DFT (PBEsol) predicts that Hf2Co6C (Fm-3m) has a wavenumber of the lowest-lying optical phonon at the Brillouin zone centre (negative if imaginary) of 99.72 1/cm.

sX-LDA predicts that HfWN2 (P-6) (+0.8% (10-10) biaxial strain) has a calculated band-gap energy of 0.00 eV.

r2SCAN meta-GGA predicts that Al4N3Sb (P-4m2) has a mass density of 3.954 g/cc, a nearest-neighbor distance averaged over all atoms of 2.041 Å, a cell length a of 3.106 Å, a lattice parameter c of 11.83 Å and an avg. NN distance at the N site (4 neighbors) of 1.894 Å.

DFT (PBEsol) gives MnP-type PdGe (Pnma) a volume per atom of 15.8 Å³/atom. As measured, PdGe (Pnma) has a volume of 15.75 Å³/atom (diffraction).

HSE12s gives carbon disulphide (CS2) (Pa-3) a calculated smallest valence-to-conduction band gap at the same k-point of 4.189 eV.

EV93 predicts that FeNi5 (P4/mmm) (+3% biaxial strain in the (001) plane, other dimensions held) has a net spin moment of 1.00 μ_B/atom.

r2SCAN+rVV10+SOC predicts that SnAt2 (R-3m) has an electron band mass of 0.13 m_0.

HSE06 hybrid DFT predicts that La4Ti3O12 (R-3) (at a pressure of 3 GPa) has a calculated smallest valence-to-conduction band gap at the same k-point of 4.623 eV. When La4Ti3O12 (R-3) at ambient pressure is measured, the band gap is 3.9 eV (powder, diffuse reflectance).